Computed values

Within hybrid DFT (HSE06), monoclinic CdHg2ZnS4 (Cm) (uniaxially strained by -1% along [100]) is found to have a lattice parameter along the a axis of 13.45 Å, a b of 4.086 Å, a lattice parameter c of 7.117 Å, a crystal density of 6.087 g/cm^3, a mean nearest-neighbor separation of 2.449 Å and a minimum distance from Cd to its nearest neighbors of 2.519 Å.
orthorhombic KTlSeS (Ima2) was studied in DFT (r2SCAN), where its lattice parameter along the a axis equals 7.026 Å, its b equals 8.000 Å, its lattice parameter c equals 7.988 Å, its crystal density equals 5.244 g/cm^3, its mean nearest-neighbor separation equals 2.818 Å and its minimum distance from Tl to its nearest neighbors equals 2.584 Å.
tetragonal LaCo2B2 (I4/mmm) (under an applied pressure of 6 GPa) was studied in DFT (r2SCAN), where its lattice parameter along the a axis equals 3.546 Å, its lattice parameter c equals 10.09 Å, its crystal density equals 7.293 g/cm^3, its mean nearest-neighbor separation equals 2.173 Å, its minimum distance from Co to its nearest neighbors equals 1.961 Å and its longest Co bond length in the first coordination shell equals 1.961 Å. In experiments on LaCo2B2 (I4/mmm) at ambient pressure, a = 3.616, c = 10.215 Å (powder, X-ray diffraction).
rhombohedral lead hafnium oxide (R3m) ((0001) biaxial strain, ε = -0.75%) was studied in hybrid DFT (HSE06), where its lattice parameter along the a axis equals 5.787 Å, its lattice parameter c equals 7.288 Å, its crystal density equals 10.22 g/cm^3, its mean nearest-neighbor separation equals 2.100 Å, its minimum distance from Pb to its nearest neighbors equals 2.436 Å and its longest Pb bond length in the first coordination shell equals 2.436 Å.
Within hybrid DFT (HSE06), orthorhombic CaAg2GeS4 (I222) is found to have a lattice parameter along the a axis of 6.813 Å, a b of 7.139 Å, a lattice parameter c of 7.357 Å, a crystal density of 4.238 g/cm^3, a mean nearest-neighbor separation of 2.370 Å and a minimum distance from Ca to its nearest neighbors of 2.880 Å.
orthorhombic TiRu2RhAl2 (Cmmm) (uniaxially strained by +2.4% along [010]) was studied in DFT (r2SCAN), where its lattice parameter along the a axis equals 4.238 Å, its b equals 12.90 Å, its lattice parameter c equals 3.026 Å, its crystal density equals 8.164 g/cm^3, its mean nearest-neighbor separation equals 2.604 Å and its minimum distance from Ru to its nearest neighbors equals 2.604 Å.
Within DFT (r2SCAN), tetragonal BeSnSb2 (I-42d) is found to have a lattice parameter along the a axis of 6.078 Å, a lattice parameter c of 12.20 Å, a crystal density of 5.471 g/cm^3, a mean nearest-neighbor separation of 2.558 Å and an average distance between Sn and its 4 nearest neighbours of 2.827 Å.
orthorhombic ErCoZn (Imma) was studied in DFT (PBEsol), where its lattice parameter along the a axis equals 5.207 Å, its b equals 5.212 Å, its lattice parameter c equals 6.954 Å, its crystal density equals 10.26 g/cm^3 and its mean nearest-neighbor separation equals 2.634 Å.
Within DFT (r2SCAN), CsTe (Pbam) is found to have a lattice parameter along the a axis of 6.210 Å, a b of 11.73 Å, a lattice parameter c of 5.058 Å, a crystal density of 4.696 g/cm^3 and a mean nearest-neighbor separation of 3.326 Å. Experimentally, it has a = 11.629, b = 6.128, c = 4.96 Å (Rietveld refinement of powder diffraction data, on the paper's own axes).
Within hybrid DFT (HSE06), orthorhombic InAl4P3As2 (Imm2) ((001) biaxial strain, ε = -1.2%) is found to have a lattice parameter along the a axis of 3.939 Å, a b of 19.69 Å, a lattice parameter c of 5.708 Å, a crystal density of 3.492 g/cm^3, a mean nearest-neighbor separation of 2.391 Å and a minimum distance from Al to its nearest neighbors of 2.354 Å.
Within HSE06+D3, trigonal HfSnSSe3 (P3m1) is found to have a lattice parameter along the a axis of 3.733 Å, a lattice parameter c of 12.53 Å, a crystal density of 6.218 g/cm^3, a mean nearest-neighbor separation of 2.637 Å, a minimum distance from Sn to its nearest neighbors of 2.586 Å and a longest Sn bond length in the first coordination shell of 2.673 Å.
Within DFT (r2SCAN), orthorhombic Hf3TiCN3 (Amm2) is found to have a lattice parameter along the a axis of 3.186 Å, a b of 6.364 Å, a lattice parameter c of 8.969 Å, a crystal density of 11.64 g/cm^3 and a mean nearest-neighbor separation of 2.219 Å.
Within DFT (r2SCAN), HgSbAs (P3m1) is found to have a lattice parameter along the a axis of 4.001 Å, a lattice parameter c of 5.889 Å, a crystal density of 8.080 g/cm^3 and a mean nearest-neighbor separation of 2.869 Å.
Within DFT (r2SCAN), HfNb2Mn (Immm) is found to have a lattice parameter along the a axis of 3.204 Å, a b of 4.488 Å, a lattice parameter c of 9.397 Å, a crystal density of 10.30 g/cm^3 and a mean nearest-neighbor separation of 2.709 Å.
monoclinic TeSe2 (C2/m) was studied in r2SCAN+D3(BJ), where its lattice parameter along the a axis equals 6.814 Å, its b equals 3.941 Å, its lattice parameter c equals 12.54 Å, its crystal density equals 5.723 g/cm^3, its mean nearest-neighbor separation equals 2.816 Å and its average distance between Te and its 6 nearest neighbours equals 2.817 Å.
Within DFT (PBEsol), cubic FeRuRhGe (F-43m) is found to have a lattice parameter along the a axis of 5.940 Å, a crystal density of 10.54 g/cm^3 and a mean nearest-neighbor separation of 2.572 Å.
PdZn5 (P-62m) was studied in DFT (r2SCAN), where its lattice parameter along the a axis equals 4.737 Å, its lattice parameter c equals 4.298 Å, its crystal density equals 8.616 g/cm^3 and its mean nearest-neighbor separation equals 2.666 Å.
Within DFT (r2SCAN), hexagonal SrCuBi (P-6m2) is found to have a lattice parameter along the a axis of 4.577 Å, a lattice parameter c of 4.642 Å, a crystal density of 7.099 g/cm^3 and a mean nearest-neighbor separation of 2.934 Å.
hexagonal magnesium carbodiimide (P6_3/mmc) was studied in DFT (r2SCAN), where its lattice parameter along the a axis equals 3.262 Å, its lattice parameter c equals 9.421 Å, its crystal density equals 2.460 g/cm^3, its mean nearest-neighbor separation equals 1.467 Å and its minimum nearest-neighbour distance for Mg equals 2.198 Å.
Within DFT (r2SCAN), Li2AgAsS4 (I-42m) is found to have a lattice parameter along the a axis of 5.655 Å, a lattice parameter c of 10.43 Å, a crystal density of 3.236 g/cm^3 and a mean nearest-neighbor separation of 2.289 Å.
Within DFT (r2SCAN), monoclinic La2Fe2Al2C (C2/m) is found to have a lattice parameter along the a axis of 11.33 Å, a b of 4.172 Å, a lattice parameter c of 7.457 Å, a crystal density of 5.668 g/cm^3, a mean nearest-neighbor separation of 2.227 Å and a conventional-cell β of 130.8 deg.
trigonal K3NaMoWO8 (P3m1) (uniaxially strained by +1% along [11-20]) was studied in hybrid DFT (HSE06) (remark: doubtful: the cells may differ in a second way, such as a distortion that only some of them made, so their differences needn't come from the stated change), where its lattice parameter along the a axis equals 6.082 Å, its lattice parameter c equals 7.695 Å, its mean nearest-neighbor separation equals 2.000 Å, its minimum distance from Mo to its nearest neighbors equals 1.742 Å and its longest Mo bond length in the first coordination shell equals 1.763 Å.
orthorhombic Cs4Na2Li2TeSe3 (Fmm2) was studied in hybrid DFT (HSE06), where its lattice parameter along the a axis equals 9.893 Å, its b equals 9.987 Å, its lattice parameter c equals 16.28 Å, its crystal density equals 3.948 g/cm^3, its mean nearest-neighbor separation equals 3.131 Å and its minimum distance from Se to its nearest neighbors equals 2.782 Å.
rhombohedral NaZr2AsTe2 (R-3m) was studied in DFT (r2SCAN), where its lattice parameter along the a axis equals 4.023 Å, its lattice parameter c equals 32.47 Å, its crystal density equals 5.862 g/cm^3 and its mean nearest-neighbor separation equals 2.874 Å.